Ba4BiIr3O12 (C2/m): theory against experiment

Volume: measured: 15.07 Å³/atom (298 K, diffraction) | calculated: r²SCAN 15.03 Å³/atom